Q: What does HSE06@PBE give for MgSnO2 in P4mm?
A: The calculated band gap Eg is 2.23 eV.

Task: estimate the HSE06@PBE result for GaAlO3 in #148 (-1.6% biaxial strain in the (0001) plane).
Answer: calculated band gap Eg 5.80 eV
As measured, GaAlO3 (alloy, R-3c) has a band gap of 6.45 eV (film, XPS energy-loss onset).

Q: What does DFT (LDA) give for ordered Si0.5Ge0.5 in #166?
A: The calculated band gap Eg is 0.00 eV.
In experiments on Si0.5Ge0.5 (alloy, amorphous), the optical gap is 1.45 eV (film, hydrogenated a-Si,Ge:H, about 50 at.% Ge, glow discharge, Tauc plot).

Q: What does HSEsol give for Lu4AlNbO10 in #9?
A: The calculated band gap Eg is 4.98 eV.

Task: estimate the DFT-r2SCAN result for ordered Ba0.5Sr0.5HfO3 in #225.
Answer: calculated band gap Eg 4.25 eV

Task: estimate the AM05 result for CuSn in #221.
Answer: calculated band gap Eg 0.00 eV

Q: What does DFT-PBEsol give for ScTaO4 in #12?
A: The calculated band gap Eg is 3.54 eV.

Q: What does PBE0@PBE give for Li2AgAlN2 in #31 (at 6 GPa)?
A: The calculated band gap Eg is 1.97 eV.